{"compound": "Tl₂Ga₂SSe₃", "space_group": "P3m1, trigonal", "system": "P(Se) center (site 2 of 3), 8.33% P", "method": "PBE+D3(BJ)", "a [Å]": 3.906, "unit-cell edge length c [Å]": 16.08, "mean distance between the dopant and its 3 nearest neighbours [Å]": 2.362, "change in cell volume per atom [%]": -1.002}
{"compound": "CsRbPtI6", "space_group": "F-43m", "method": "r2SCAN", "remark": "doubtful", "hole conductivity effective mass (directional harmonic mean) [m_0]": 0.879}
{"compound": "In2TaVO8", "space_group": "Amm2", "method": "PBEsol", "mass density [g/cm³]": 5.761, "mean nearest-neighbour distance [Å]": 1.826, "a [Å]": 6.662, "lattice constant b [Å]": 5.887, "unit-cell edge length c [Å]": 8.665, "mean V–neighbor distance (4 nearest neighbors) [Å]": 1.723}
{"compound": "TiGeSi2N4O2", "space_group": "P1", "method": "SevenNet-l3i5 (machine-learned potential)", "ΔH_f [eV atom⁻¹]": -1.42}
{"compound": "Ga5P3As2", "space_group": "I-4m2", "system": "(100) surface, 7.9 Å film", "method": "r2SCAN", "CBM depth below vacuum [eV]": 4.00}
{"compound": "CaGe", "space_group": "Cmcm", "system": "(001) surface, 7.9 Å film", "method": "PBE", "remark": "doubtful: it includes the strain energy of another functional's geometry", "surface formation energy [J m⁻²]": 0.64}
{"compound": "CaCdGeP2", "space_group": "P63mc", "system": "(11-20) surface, 5.9 Å film", "method": "PBE", "VBM depth below vacuum [eV]": 4.64}
{"compound": "MgZnSe2", "space_group": "P3m1", "system": "(11-20) surface, 8.3 Å film", "method": "HSE06@PBE", "CBM depth below vacuum [eV]": 3.45}
{"compound": "monoclinic InGaO₃", "space_group": "C2/m, monoclinic", "method": "LDA", "remark": "doubtful: it includes the strain energy of another functional's geometry", "ΔH_f [eV atom⁻¹]": -2.04}
{"compound": "InGaZnO₄", "space_group": "R3m, rhombohedral", "system": "Si(Ga) center, 25% Si", "method": "PBE", "a [Å]": 3.366, "unit-cell edge length c [Å]": 25.97, "mean distance between the dopant and its 5 nearest neighbours [Å]": 1.780, "change in cell volume per atom [%]": -0.389}
{"compound": "LiGaSe₂", "space_group": "Pna2₁, orthorhombic", "method": "PBEsol", "a [Å]": 6.879, "lattice constant b [Å]": 8.284, "unit-cell edge length c [Å]": 6.578, "measured": "a = 6.832, b = 8.237, c = 6.535 Å (diffraction, on the paper's own axes)"}
{"compound": "Ag", "system": "(001) film, about 12 Å thick", "method": "revPBE", "calculated bandgap [eV]": 0.00}
{"compound": "ordered GaSb₀.₇₅As₀.₂₅", "space_group": "P4̄3m, cubic", "method": "PBEsol", "longitudinal sound velocity v_l (polycrystalline) [km/s]": 4.220, "aggregate shear-wave velocity V_S [km/s]": 2.430, "Debye characteristic temperature from elastic data [K]": 267.8}
{"compound": "HfZrTi₂Si₈", "space_group": "Cm, monoclinic", "method": "PBEsol", "DOS within ~0.4 eV of E_F [states/eV per atom]": 0.284, "ΔE_mix vs. Amm2 HfTiSi₄ and Amm2 ZrTiSi₄ [meV per atom]": 0.125}
{"compound": "alpha-quartz SiO₂", "method": "r2SCAN", "remark": "doubtful: it includes the strain energy of another functional's geometry", "ΔH_f [eV atom⁻¹]": -3.04, "measured": "formation enthalpy = -910.7 kJ/mol, or -3.1463 eV/atom (c II, 298.15 K, crystalline form stable below 848 K)"}
{"compound": "BaWO₄(110) surface", "space_group": "I4₁/amd, tetragonal", "system": "8.5 Å film", "method": "HSE06@PBE", "VBM depth below vacuum [eV]": 8.25}